Within GGA-PBEsol, H substituting for O (site 1 of 6) in TaNbO5 (C2) (1 in 20) (remark: doubtful: the moment doesn't fit the electron count, so bands are partly filled on this k-mesh) is found to have a net spin moment of the cell of 0.678 μB and a largest spin moment on one atom of 0.143 μB.
PtTa2Te6 (C2/m) was studied in HSE (remark: doubtful: it includes the strain energy of another functional's geometry), where its formation energy equals -0.46 eV per atom.
Within r²SCAN, a neutral vacancy on the Tl sublattice in thallium(I) periodate (I41/a) (24-atom supercell) is found to have a mean outward shift of the defect site's first shell of neighbours of 0.083 Å and a largest shift of a host atom of 0.214 Å.
Within PET-MAD-S 1.6 (machine-learned potential), NbRuTaW(110) surface (F-43m) (9.0 Å thick film) is found to have a surface energy of 2.89 J/m².
Within r²SCAN, Al2SmZn2 (I4/mmm) (remark: not the ground state) is found to have a theoretical band gap of 0.00 eV.
A Rh dopant on a Fe site (site 2 of 2) in β-iron disilicide (1 of 8 replaced) was studied in PBEsol+SOC, where its theoretical widest gap near the Fermi level equals 0.323 eV and its theoretical gap between filled and empty levels equals 0.000 eV. Experimentally, undoped FeSi2 (β, Cmce) has a band gap of 0.85 eV (direct, approximate).
Within HSE, lanthanum yttrium sulfide(001) surface (P21/m) (15.6 Å thick film) is found to have a theoretical band gap of 2.06 eV.
Within r²SCAN, Mg substituting for Sn in Cu2SnTe3 (Cm) (1 in 5) is found to have a density of states within about 0.4 eV of the Fermi level of 0.294 states/eV per atom.
Within PET-OMat-S (machine-learned potential), CuMn4S8 (F-43m) (remark: not the ground state) is found to have a bulk modulus of 62 GPa.
A Si dopant on a Sb site in Pd3Sb4U3 (I-43d) (1 of 16 replaced) was studied in GGA-PBEsol, where its net spin moment of the cell equals 23 μB and its largest spin moment on one atom equals 1.921 μB.
A B dopant on a C site (site 2 of 4) in C7Nb2Ta5 (R-3m) (4.76% B doping) was studied in r²SCAN, where its density of states within about 0.4 eV of the Fermi level equals 0.313 states/eV per atom.
Within LDA, Mn4Co8ZnIn3 (Pm-3m) is found to have a formation energy of 0.09 eV per atom.
CoMnSiV(110) surface (F-43m) (5.9 Å thick film) was studied in PET-OMat-S (machine-learned potential), where its surface energy equals 2.20 J/m².
Within HSE, Pd2Ta(010) surface (Immm) (3.8 Å thick film) (remark: doubtful: it includes the strain energy of another functional's geometry) is found to have a surface energy of 2.45 J/m².
FeNb5 (C2/m) was studied in GGA-PBEsol, where its density of states within about 0.4 eV of the Fermi level equals 0.858 states/eV per atom, its spin polarisation near the Fermi level equals 1.50 %, its shear modulus (Hill average) equals 59.82 GPa, its Young's modulus (Hill average) equals 162.8 GPa, its highest zone-centre vibration of the computed cell equals 250.6 cm⁻¹ and its largest spin moment on one atom equals 0.447 μB.
In substituting for Au (site 6 of 7) in Au13Cu2 (P-1) (1 in 26) was studied in r²SCAN, where its density of states within about 0.4 eV of the Fermi level equals 0.263 states/eV per atom.
Within r²SCAN, NiPt (C2/m) is found to have a density of states within about 0.4 eV of the Fermi level of 1.052 states/eV per atom, a spin polarisation near the Fermi level of -63.71 % and a largest spin moment on one atom of 0.923 μB. As measured, Ni0.5Pt0.5 (alloy, Fm-3m) has an ordered moment of 0.28 μB (for Ni, magnetic diffuse neutron scattering).
Within LDA, romarchite (stannous oxide) is found to have a density of states within about 0.4 eV of the Fermi level of 0.069 states/eV per atom.
CHfN2Zr2(110) surface (I4/mmm) (9.1 Å thick film) was studied in r²SCAN, where its density of states within about 0.2 eV of the Fermi level equals 0.205 states/eV per atom.
Within HSE, a nanosheet of CrISe (P21/m) (1L nanosheet) is found to have a magnetic moment of 1.00 μB per atom.
Au2Sb2Sn (R-3m) was studied in GGA-PBEsol, where its volume equals 23.5 Å³ per atom.
Within r²SCAN, neutral Fe on the Ga site (next to 1 Fe, 1 Ga and 2 Ir) in FeGa4IrY2 (Amm2) (32-atom supercell) (remark: not the ground state) is found to have a mean outward shift of the defect site's first shell of neighbours of 0.009 Å and a largest shift of a host atom of 0.197 Å.
Al5P3AsSb (R3m) was studied in GGA-PBEsol, where its shear modulus (Hill average) equals 39.66 GPa, its Young's modulus (Hill average) equals 101.1 GPa, its elastic constant C11 equals 134.5 GPa, its elastic constant C12 equals 47.34 GPa, its elastic constant C13 equals 40.09 GPa and its elastic constant C33 equals 147.4 GPa.
Within WC, neutral Si on the Mg site in Cu2MgS2Se2Si (C2) (relative to the pure elements, supercell of 32 atoms) (remark: doubtful: it includes the strain energy of another functional's geometry) is found to have a formation energy of 3.56 eV.
Within HSEsol, a Nb dopant on a Ca site in CaCu2O3 (Pmmn) (1 of 8 replaced) is found to have a density of states within about 0.4 eV of the Fermi level of 0.176 states/eV per atom.
Within r²SCAN, a neutral Ba vacancy (7-fold site) in Ba2CdSb2 (Cmc21) (30-atom cell, from the pure elements) is found to have a formation energy of 4.39 eV.
Within SevenNet-l3i5+D3(BJ) (machine-learned potential), Th3ZrN4I4 (I4mm) is found to have a formation energy of -1.90 eV per atom.
Within GGA-PBEsol, a Pt dopant on a Ni site in GaNi2Sc4Zn (R-3m) (1 of 8 replaced) is found to have a density of states within about 0.4 eV of the Fermi level of 0.705 states/eV per atom.
Ta2V2Si4AsP3 (I4mm) was studied in SevenNet-0 (machine-learned potential), where its volume equals 14.6 Å³ per atom.
An Al dopant on a Si site in CCeMo2Si2 (P4/mmm) (1 of 8 replaced) was studied in HSEsol, where its density of states within about 0.4 eV of the Fermi level equals 0.506 states/eV per atom.
Within GGA-PBEsol, a (001) film of MgZr (about 10 Å thick ({100} on the underlying cubic axes), with Ag for the outermost Mg) (remark: doubtful) is found to have a density of states within about 0.2 eV of the Fermi level of 0.443 states/eV per atom.
A neutral Sr interstitial in SrPtCuZn (R3m) (32-atom cell, from the pure elements) was studied in GGA-PBEsol, where its formation energy equals 1.63 eV.